Simulation summary

When AuAl2S3I (Cm) is calculated with HSE06 hybrid DFT, the calculated minimum vertical band gap is 2.431 eV.
When AlHCl (I4/mmm) is calculated with DD-r²SCANH, the calculated minimum vertical band gap is 4.204 eV.
We ran B1WC on HgIn2Se4 (P-42m) and found that its calculated minimum vertical band gap is 1.493 eV. Experiment gives HgIn2Se4 (I-4) a band gap of 1.45 eV.
We ran HISS on NaLaRuH6 (F-43m) (applied [001]–[110] shear of +6.75%) and found that its calculated minimum vertical band gap is 4.502 eV.
We ran HSE06 hybrid DFT on SrCd2O3 (Immm) (keeping the SrZn2O3 lattice) and found that its calculated minimum vertical band gap is 2.698 eV.
When ZnAl2Se4 (P-42m) (+0.75% uniaxial strain along [110]) is calculated with HSE06 hybrid DFT, the calculated minimum vertical band gap is 3.025 eV and the uniaxial tensile stress (negative in compression) is 0.742 GPa. In the lab, unstrained ZnAl2Se4 (I-4) shows a band gap of 3.52 eV (13 K, optical energy gap).
When Na3SbSe4 (I-42m) is calculated with WC, the calculated minimum vertical band gap is 1.656 eV.
When InAl4SbAs4 (Imm2) is calculated with DFT (PBEsol), the calculated minimum vertical band gap is 0.858 eV.
We ran HSE06+D3 on AlAsSiSe (P3m1) (-1% uniaxial strain along [11-20]) and found that its calculated minimum vertical band gap is 2.597 eV, its energy difference ΔE with respect to the unstrained lattice is 0.874 meV atom⁻¹ and its uniaxial tensile stress (negative in compression) is -1.176 GPa.
We ran HISS+SOC on Ag2ZnF4 (I-4) and found that its calculated minimum vertical band gap is 4.205 eV, its hole effective mass m_h* harmonically averaged over directions is 5.627 m_0, its Voigt–Reuss–Hill shear modulus is 2.84 GPa, its Hill-averaged Young's modulus is 8.21 GPa, its elastic constant C11 is 27.80 GPa and its elastic constant C12 is 27.17 GPa.
When Cd2HgSTe2 (Cm) is calculated with r²SCAN0+SOC, the calculated minimum vertical band gap is 1.542 eV.
When CsTlSnCl5Br (Imm2) is calculated with r²SCANh, the calculated minimum vertical band gap is 3.427 eV.
We ran GW (G0W0 from PBE) on ordered Sc0.5Al0.5N (P4/mmm) and found that its calculated minimum vertical band gap is 1.657 eV.
When GaAlS3 (Cc) (+1.5% uniaxial strain along [001]) is calculated with SOGGA11-X, the calculated minimum vertical band gap is 5.238 eV.
We ran r²SCAN0 on Mg2Cd4S3Se3 (P3m1) (+2% biaxial strain in the (0001) plane, other dimensions held) and found that its calculated minimum vertical band gap is 2.937 eV.
We ran DD-r²SCANH on AgCd2GaTe4 (I-42m) and found that its calculated minimum vertical band gap is 1.528 eV.